compound & space group & system & theory & remark & result & lab value \\
\hline
orthorhombic perovskite NdScO3 & - & (120) slab & DFT (r2SCAN) & - & E_surf 1.6 J/m^2 & - \\
K1 S5 Ta1 & P21/c & (100) slab & DFT (r2SCAN) & - & E_surf 0.1 J/m^2 & - \\
As1 Cu1 Ge1 Te1 & Pca21 & - & DFT (r2SCAN) & - & magnetic moment per atom 0.0 Bohr magnetons per atom & - \\
Co2 In1 U2 & P4/mbm & - & DFT (LDA) & - & volumetric mass density 13.92 g/cm3; energy relative to competing phases 141 meV per atom; density of states at the Fermi level 1.21 per eV per atom & - \\
Nd1 Pr1 Sb4 & C2/m & - & the Hubbard-I limit (on PBEsol, with multiplets scaled to measurement) & - & valency of the f-element ion within the Hubbard-I approximation 3; valence-band-to-f charge-transfer energy in the Hubbard-I approximation 2.7 eV & - \\
Be1 O2 Zn1 & I-42d & - & HSEsol, of the electrons alone, at long wavelengths & - & Δn 0.018; refractive index n 1.851 & - \\
Cr1 Mn2 O6 Sb1 & R3 & temperature: 300 & Boltzmann equation in the hybrid HSE06 & without scattering by spins & average lattice thermal conductivity at 300 K from the Boltzmann transport equation (HSE06) 8.85 W/m-K; smallest eigenvalue of the HSE06 κ_l tensor at 300 K 6.42 W/m-K; ratio of largest to smallest principal lattice thermal conductivity at 300 K from the phonon Boltzmann equation at the HSE06 level 1.57 & - \\
KLuO2 & R-3m & - & hybrid DFT (HSE06) & - & computed min. direct gap 5.38 eV; volumetric mass density 6.64 g/cm3; energy relative to competing phases -158 meV per atom & - \\
Al3 Fe1 & P42/mnm & - & hybrid DFT (HSE06) & - & computed min. direct gap 1.39 eV & - \\
Ba2 Fe1 O4 & P21/c & - & DFT (r2SCAN) & - & volumetric mass density 5.54 g/cm3; energy relative to competing phases 11 meV per atom; E_coh 5.30 eV/atom & - \\
Ba4 Bi2 I1 & I-42d & - & r2SCAN+rVV10 & - & volume 42 Å³ per atom & - \\
hexagonal MgB2 & - & - & DFT (r2SCAN) & - & modulus of rigidity 128 GPa; modulus of elasticity 300 GPa & shear modulus 115.6 GPa (polycrystal, 295 K, resonant ultrasound spectroscopy), Young's modulus 272.5 GPa (ceramic, resonant ultrasound spectroscopy) \\
Cu2 Ni1 O3 & Pmmn & - & r2SCAN+U & - & volume 10 Å³ per atom & - \\
Al1 Rh2 Sr2 & C2/c & - & DFT (r2SCAN) & - & compression modulus 65 GPa & - \\
B2 K3 O6 Sc1 & Pnnm & - & r2SCAN0, of the electrons alone, at long wavelengths & - & Δn 0.074; refractive index n 1.635 & - \\
Au2 La5 & C2/c & (100) slab & DFT (r2SCAN) & - & E_surf 0.9 J/m^2 & - \\
BeTe & F-43m & - & DFT (r2SCAN) & - & ε_inf 6.88; lowest optical phonon frequency ω_opt(Γ) 455 cm-1; maximum phonon frequency ω_max at Γ (with NAC) 496 cm-1 & electronic permittivity 7 (zinc blende, 298 K, infrared reflection) \\
perovskite YTiO3 & Pnma & - & DFT (r2SCAN) & - & magnetic moment per atom 0.2 Bohr magnetons per atom & saturation moment per atom 0.168 μB (orthorhombic GdFeO3-type perovskite, single crystal, 5 K, SQUID magnetometry) \\
Nb3N2 & R-3c & - & DFT (r2SCAN) & - & formation energy per atom -1.1 eV/atom & - \\
Tl2Cu2HfS4 & C2/m & - & hybrid DFT (HSE06) & - & computed band-gap energy 1.2 eV & - \\
HfGeS3 & Pnma & - & r2SCAN+rVV10 & - & volume 23 Å³ per atom & - \\
Ge1 K2 Mg1 Te4 & I-42m & (110) slab & r2SCAN+rVV10 & may be polar & E_surf 0.7 J/m^2 & - \\
Bi2 Ni2 Pr1 & P4/nmm & (112) slab, no spin & r2SCAN+rVV10 & - & E_surf 1.0 J/m^2 & - \\
FeSi-type TcSi & - & - & DFT (r2SCAN) & - & volumetric mass density 7.83 g/cm3; energy relative to competing phases -18 meV per atom; E_coh 5.98 eV/atom; density of states at the Fermi level 0.68 per eV per atom & density 7.848 g/cm³ (X-ray) \\